According to DFT (PBEsol), AgCuAl2 (space group R3m) has a bulk elastic modulus of 110 GPa.

According to MACE-MPA-0 (machine-learned potential), WHfSi (space group I4mm) has a bulk elastic modulus of 174 GPa.

At the PET-MAD-S 1.6 (machine-learned potential) level, Ga2AlNAs2 (space group I-4m2) shows a bulk elastic modulus of 91 GPa.

At the DFT (PBEsol) level, HfVNbN3 (space group I4mm) shows a bulk elastic modulus of 294 GPa.

At the DFT (r2SCAN) level, Hf2TiC3 (space group P-3m1) shows a bulk elastic modulus of 247 GPa.

According to DFT (r2SCAN), TiMoC (space group P3m1) (remark: doubtful: the cell is unstable against strain in DFT) has a bulk elastic modulus of 232 GPa.

According to DFT (PBE), Zn3STe2 (space group I-4m2) has a bulk elastic modulus of 50 GPa.

At the DFT (PBEsol) level, GeC (space group R-3m) (+1.2% uniaxial strain along [0001]) shows a bulk elastic modulus of 155 GPa.

According to DFT (PBEsol), NiRuAl2 (space group P4/mmm) has a bulk elastic modulus of 192 GPa.

According to DFT (PBEsol), rock-salt TaC (space group Fm-3m) (at a pressure of 2.5 GPa) has a bulk elastic modulus of 357 GPa. Experimentally, TaC (Fm-3m) at ambient pressure has a bulk modulus of 344 GPa (room-temperature experiment of Brown et al. 1966).

At the DFT (PBEsol) level, beta-SiC shows a bulk elastic modulus of 221 GPa. As measured, it has a bulk modulus of 225 GPa (cubic).

According to PET-OMAD-S (machine-learned potential), MgSiSe3 (space group R-3) has a bulk elastic modulus of 67 GPa.